DFT results

La2ScInO6 (Fm-3m) was studied in GGA-PBEsol, where its formation enthalpy equals -2.87 eV/atom.
Within revPBE, Ni2Ga (#194) (remark: doubtful) is found to have a density of states within about 0.2 eV of the Fermi energy of 0.522 states/eV per atom.
Within r²SCAN, L12-ordered Fe3Pt (at 9 GPa) (remark: doubtful) is found to have a magnetic moment of 2.28 μB per atom. As measured, Fe0.75Pt0.25 (Pm-3m) at ambient pressure has a saturation moment per atom of 2.15 μB.
WMo2N3 (#164) was studied in GGA-PBE, where its density of states within about 0.4 eV of the Fermi energy equals 0.469 states/eV per atom.
Within HSE, AgCuO (#67) (+2% strain along the [001] axis, no transverse cell relaxation) (remark: doubtful: the step to a band edge, which was taken from another method's bands, may not hold here) is found to have a calculated minimum direct energy gap of 1.572 eV.
Within AM05, cubic zirconium nitride (-0.75% (001) biaxial strain) is found to have a density of states within about 0.2 eV of the Fermi energy of 0.321 states/eV per atom, a mean Fermi velocity ⟨v_F⟩ of 10.44 10⁵ m/s, a strain energy of 2.910 meV/atom and an average in-plane stress (σ_xx + σ_yy)/2 (tensile > 0) of -5.134 GPa.
SnGe4SSe4 (#12) (+1% (001) biaxial strain) was studied in GGA-PBEsol, where its distance from tin to the furthest atom in its first coordination sphere equals 2.919 Å and its strain perpendicular to the (001) plane equals -0.615 %.
Pb2SeCTe5 (#156) (at 2 GPa) was studied in rev-vdW-DF2, where its calculated electronic band gap equals 0.00 eV.